compound; space group; system; theory; remark; volume [Å³/atom]; experiment
B2 MgAg; Pm-3m; +4.5% biaxial strain in the (001) plane; LDA; doubtful: the k-mesh, or the interpolation on it, may be too coarse; 17.7; unstrained MgAg (Pm-3m): volume = 16.85 Å³/atom (diffraction)
ordered KI0.75Cl0.25; Pm-3m, cubic; -; PBE; -; 43.4; -
NaH; Fm-3m; at 6 GPa; PBEsol; -; 11.5; NaH (Fm-3m) at ambient pressure: volume = 14.53 Å³/atom (diffraction)
MgZnSSe; P3m1; -; PBEsol; -; 22.5; -